Calculated properties

| compound | space group | theory | remark | result | measured |
|---|---|---|---|---|---|
| Nd10OSe14 | I41/acd | DFT (r2SCAN) | - | E_f -2.30 eV per atom | - |
| AlI3 (aluminium iodide) | #14 | vdW-DF3-opt2 | - | computed smallest direct gap 2.87 eV | - |
| Na2SO3 (sodium sulphite) | #147 | r2SCANh | - | lattice parameter a 5.436 Å; c lattice constant 6.040 Å | a = 5.451, c = 6.152 Å (hexagonal) |
| rhombohedral bismuth iodide | - | vdW-DF2 | - | V/N 48.3 Å³ per atom | volume 42.23 Å³/atom (diffraction) |
| C15 YIr2 | Fd-3m | rVV10 | - | V/N 18.7 Å³ per atom | volume 17.75 Å³/atom (diffraction) |
| PrB6 (praseodymium hexaboride) | #221 | vdW-DF-cx | - | V/N 10.1 Å³ per atom | volume 10.00 Å³/atom (diffraction) |
| CrB-type ZrPt | - | DFT-PBEsol | - | V/N 18.7 Å³ per atom | ZrPt (Pm-3m): volume 18.13 Å³/atom (diffraction) |
| hcp chromium monohydride | - | SCAN | in its own antiferromagnetic order | magnetic moment 0.00 Bohr magnetons per atom | - |